DFT results

monoclinic Mg1 O5 Zn4 (space group C2/m, #12), +1.5% uniaxial deformation along [001] by r2SCAN meta-GGA -> electron effective mass m* 0.24 m0
trigonal magnesium tin nitride (MgSnN2) (space group P3m1, #156), with the lattice vectors of MgGeN2 by GGA-PBE -> bulk modulus B_0 220 GPa
tetragonal As1 Mg2 Rb1 Se1 (space group I-4m2, #119), with the lattice vectors of RbCd2AsSe by r2SCAN meta-GGA -> mean nearest-neighbour distance 2.728 Å, avg. NN distance at the Mg site (3 neighbors) 2.627 Å
trigonal Ga1 N2 Sc1 (space group P-3m1, #164), with the lattice vectors of ScAlN2 by GGA-PBE -> mean nearest-neighbour distance 2.147 Å, avg. NN distance at the Ga site (6 neighbors) 2.125 Å
tetragonal O6 Ru1 Sr2 Ti1 (space group P4/mmm, #123), (001) plane strained biaxially by +0.8% by DFT-LDA (remark: doubtful) -> magnetization M 0.01 Bohr magnetons per atom
rhombohedral Ge3 Si1 (space group R-3m, #166), (0001) plane strained biaxially by +2% by Tersoff (force field) -> E_strained − E_unstrained 10.15 meV atom⁻¹, half-trace of the in-plane stress tensor (compression negative) 3.590 GPa
orthorhombic Al1 Ga1 P1 Sb1 (space group Pmm2, #25), with the lattice vectors of GaAlAsSb by GGA-PBEsol -> bulk modulus B_0 50 GPa
tetragonal As2 Cs1 Fe1 Ni1 (space group I-4m2, #119) by PET-OMat-S (machine-learned potential) -> C44 23.16 GPa
YRu3GaBi (space group P-6m2) by WC -> electronic density of states near the Fermi level (within about 0.2 eV) 1.151 states/eV per atom, largest single-site spin moment (m_max) 0.000 μ_B
orthorhombic Ge2 Hf1 O8 Sn1 (space group Cmmm, #65) by SCAN -> hole effective mass (harmonic mean over directions) 1.532 m0
hexagonal Co6 La1 Sn4 Y1 (space group P6/mmm, #191) by BLYP -> formation energy -0.03 eV/atom
hexagonal La5 Pb3 (space group P63/mcm, #193), (0001) plane strained biaxially by -1.2% by r2SCAN meta-GGA -> (0001) out-of-plane strain 1.082 %
monoclinic Al4 As1 P2 Sb1 (space group Cm, #8) by PET-OMAD-S (machine-learned potential) -> elastic Debye temperature θ_D 384.1 K
dolomite-type BaB2TiO6 (space group R-3, #148) by GGA-PBEsol -> atomic volume 11.9 Å³ per atom [experiment: volume = 11.92 Å³/atom (diffraction)]
trigonal F6 Mg1 Na1 Ni1 (space group P-31c, #163) by r2SCAN meta-GGA -> largest single-site spin moment (m_max) 2.210 μ_B
Rb2Zn3GeAs4 (space group C222) by GGA-PBEsol -> longest Zn–X distance (X = first-shell neighbor) 2.878 Å
C49 titanium disilicide (space group Cmcm, #63), -2% uniaxial deformation along [010] by DFT-LDA -> electronic density of states near the Fermi level (within about 0.2 eV) 0.267 states/eV per atom
rhombohedral Pb1 S1 Sn1 Te1 (space group R3m, #160), under an applied pressure of 1 GPa by B3PW91 (remark: doubtful: the step to a band edge, which was taken from another method's bands, may not hold here) -> calculated band gap 0.85 eV
Ni4InGaSn2 (space group Pmmm), on the lattice of Ni4InGaAl2 by GGA-PBEsol -> electronic density of states near the Fermi level (within about 0.2 eV) 0.247 states/eV per atom
W3MoGeSi7 (space group Pm) by PET-OMat-S (machine-learned potential) -> Hill shear modulus 152.4 GPa, Young's modulus (Voigt–Reuss–Hill average) 366.8 GPa, Hill-averaged Poisson ratio 0.203, longitudinal acoustic velocity (polycrystalline average) 6.686 km s⁻¹, transverse wave speed c_T in a polycrystalline solid 4.081 km s⁻¹, elastic Debye temperature θ_D 558.6 K
tetragonal Ba3 Bi3 Cd2 (space group P-4m2, #115) by PBE+D3(BJ) -> calculated band gap 0.00 eV
Zn2SeTe (space group P3m1), +1% biaxial strain in the (0001) plane by Stillinger-Weber (force field) -> lowest zone-center optical phonon frequency (negative if imaginary) 76.15 cm^-1
rhombohedral Ag1 Cl6 In1 Tc1 (space group R3, #146) by PET-OMat-S (machine-learned potential) (remark: doubtful: it includes the strain energy of another functional's geometry) -> formation energy -0.88 eV/atom
orthorhombic B7 N8 Sc1 (space group Imm2, #44) by rev-vdW-DF2 -> electronic density of states near the Fermi level (within about 0.4 eV) 0.110 states/eV per atom
tetragonal potassium chlorostannate by SCAN (remark: doubtful: it includes the strain energy of another functional's geometry) -> formation energy -1.71 eV/atom [experiment: K2SnCl6 (Fm-3m): formation enthalpy = -1518 kJ/mol (single crystal, 298 K)]
rhombohedral Cd2 S1 Se1 (space group R-3m, #166) by r2SCAN meta-GGA -> atomic volume 21.7 Å³ per atom
Ge1 O2 Sn1, 2D sheet, uniaxially strained by +1.2% along a shortest lattice vector by WC -> electron affinity (EA) 2.53 eV
monoclinic Si3 Sn1 (space group P21/m, #11), with the lattice vectors of GeSi3 by GGA-PBEsol -> lowest zone-center optical phonon frequency (negative if imaginary) -66.83 cm^-1
hexagonal Th1 Zn2 (space group P6/mmm, #191) by GGA-PBEsol -> lowest zone-center optical phonon frequency (negative if imaginary) 111.1 cm^-1
alpha-lithium metagallate (space group R-3m, #166) by HSE06@PBE -> calculated band gap 5.40 eV [experiment: LiGaO2 (Pna21): band gap = 5.6 eV (powder, optical band gap)]
rhombohedral Al4 As7 Ga3 (space group R3m, #160), R3m ordering, 29% unlike pairs by PET-OMat-S (machine-learned potential) -> formation energy -0.42 eV/atom
tetragonal Co3 Nb2 Ru3 (space group P-4m2, #115), -1% uniaxial deformation along [100] by RPBE -> electronic density of states near the Fermi level (within about 0.2 eV) 1.096 states/eV per atom